DFT-PBEsol predicts that BaMnRhP2 (I-4m2) has a volume per atom of 18.5 A^3/atom. DFT-r2SCAN gives GaBP₂ (P3m1, #156) a volume per atom of 15.8 A^3/atom. DFT-r2SCAN predicts that TbAl2Ge2 (P-3m1) has a volume per atom of 20.8 A^3/atom. In experiments on it, the volume is 20.72 Å³/atom (diffraction). DFT-PBEsol gives Ca₂CoCu₂O₅ (Cmmm, #65) a volume per atom of 11.5 A^3/atom.